Calculated properties

| formula | space group | case | experiment | functional | computed bandgap energy [eV] |
|---|---|---|---|---|---|
| LaPdGe | P63/mmc | - | - | DFT (PBEsol) | 0.00 |
| Mg2 N2 Sr1 | P-3m1 | under uniaxial strain of +1.5% in the [1-100] direction | - | HSE06 hybrid DFT | 2.82 |
| Pt1 S10 Sn2 Zr2 | P-3m1 | at a pressure of 0.5 GPa | - | DFT-LDA | 0.49 |
| Mo4 Nb1 Ti1 | F-43m | - | - | HSE06 hybrid DFT | 0.00 |
| Ga1 S1 | R3m | +1.5% isotropic strain within the (0001) plane | Ga1 S1 (3-layer polytype, R3m): band gap 2.53 eV (nanostructure, optical) | rev-vdW-DF2 | 1.06 |
| monoclinic SiAs | - | - | band gap 1.45 eV (powder, diffuse reflectance) | SCAN+rVV10 | 1.15 |
| Ga1 O4 Ta1 | Cmmm | under uniaxial strain of +3% in the [100] direction | unstrained Ga1 O4 Ta1 (P2/c): band gap 4.61 eV (powder, diffuse reflectance) | HSE06 hybrid DFT | 3.42 |
| In2AlAsSb2 | Imm2 | - | - | HSE06 hybrid DFT | 0.62 |
| Ge3 Si1 | P-4m2 | at a pressure of 2 GPa | - | DFT-LDA | 0.22 |
| β-BeO | - | -1.2% isotropic strain within the (100) plane | unstrained BeO (P63mc): band gap 10.59 eV (ground-state structure, not zinc-blende; at Γ) | HSE06 hybrid DFT | 9.22 |
| Be3N2 | P63/mmc | - | Be3N2 (Ia-3): band gap 3.8 eV (film, ellipsometry) | DD-RSH-CAM | 5.62 |
| O1 Sb2 Sr4 | I4mm | under uniaxial strain of +2% in the [001] direction | - | HSE06 hybrid DFT | 1.57 |